Computed values

formula, symmetry, case, method, remark, highest Γ-point phonon frequency [1/cm], measured
Li3NbO4, I4/mmm, "+1.5% biaxial strain in the (110) plane, other dimensions held", DFT-r2SCAN, without LO-TO splitting, 694, -
Rb2Li2PtO4, C2/m, on the lattice of K2Li2PtO4, DFT-r2SCAN, without LO-TO splitting, 745, -
RbKS5, Cm, at a pressure of 1.5 GPa, DFT-r2SCAN, without LO-TO splitting, 498, -
Cd3Hg2Se5, I-4m2, "+2% uniaxial strain along [100], other dimensions held", Stillinger-Weber (force field), without LO-TO splitting, 251, -
cubic SrTiO3, Pm-3m, sheared by +2.25% between the [110] and [001] axes, r2SCAN+D3(BJ)-ATM, without LO-TO splitting, 550, "unstrained SrTiO3 (cubic perovskite, Pm-3m): highest zone-centre phonon = 546.1 cm⁻¹ (single crystal, 300 K, FTIR reflectivity)"
Na3EuBi2S6, C2/m, -, MACE-MPA-0 (machine-learned potential), without LO-TO splitting, 229, -
MgAgP, P4/nmm, -, DFT-r2SCAN, without LO-TO splitting, 330, -
Th2N2Se, P-3m1, under uniaxial strain of -2% in the [1-100] direction, DFT-PBEsol, without LO-TO splitting, 480, -
Ba2CdSeO6, Fm-3m, -, DFT (LDA), without LO-TO splitting, 686, -
AlRuGa, Pmmm, -, SevenNet-l3i5 (machine-learned potential), without LO-TO splitting, 414, -
GdSH, P63/mmc, -, DFT-HSE06, without LO-TO splitting, 1188, -
BiGa2Al3As6, P3m1, on the lattice of InGa2Al3As6, DFT-PBEsol, without LO-TO splitting, 371, -
CdHg6Se7, R3m, -, PET-MAD-S 1.6 (machine-learned potential), without LO-TO splitting, 182, -
YBS3, C2/m, -, PET-OMAD-S (machine-learned potential), without LO-TO splitting, 689, -
Cs2PbCl2At2, I4/mmm, under uniaxial strain of +2% in the [110] direction, DFT-r2SCAN, without LO-TO splitting, 106, -
La2PtGa, Amm2, -, DFT-PBEsol, without LO-TO splitting, 164, -
BTe, P-3m1, -, HSE06+D3, without LO-TO splitting, 1011, -
TiAlC2, P4/mmm, -, BEEF-vdW, without LO-TO splitting, 590, -
BiScS3, P2_1/m, -, PET-OMAD-S (machine-learned potential), without LO-TO splitting, 339, -
Ir2RhAl3, Cmmm, -, DFT-r2SCAN, without LO-TO splitting, 367, -
ordered In0.75Ga0.25Se0.5S0.5, R3m, under uniaxial strain of +1.5% in the [11-20] direction, rVV10, without LO-TO splitting, 266, -
NbCoMo4, Cmm2, "ε_biax = +2.4% in the (001) plane, all other strains zero", DFT-r2SCAN, without LO-TO splitting, 249, -
LaMnSi, P4/nmm, -, DFT-HSE06, doubtful; without LO-TO splitting, 252, -
RhSn2, Fm-3m, -, PET-OMAD-S (machine-learned potential), without LO-TO splitting, 161, -
TiZrSnS6, Cm, -1.6% (001) biaxial strain, rVV10, without LO-TO splitting, 346, -
SrPtTeO6, P312, -, DFT-r2SCAN, without LO-TO splitting, 676, -
W2CoB2, Immm, -, PET-OMAD-S (machine-learned potential), without LO-TO splitting, 628, -
InSbGeTe4, R3m, "ε_biax = +2% in the (0001) plane, all other strains zero", r2SCAN+rVV10, without LO-TO splitting, 165, -
Ba3Cd3SbAs2H3, R3, -, DFT-r2SCAN, without LO-TO splitting, 1054, -
Sc3ZnAl2, P4/mmm, "ε_biax = +3% in the (110) plane, all other strains zero", HSEsol, without LO-TO splitting, 272, -
WSeTe, P-3m1, -, optB88-vdW, without LO-TO splitting, 243, -
Ni3Si, Fm-3m, -, HISS, without LO-TO splitting, 320, -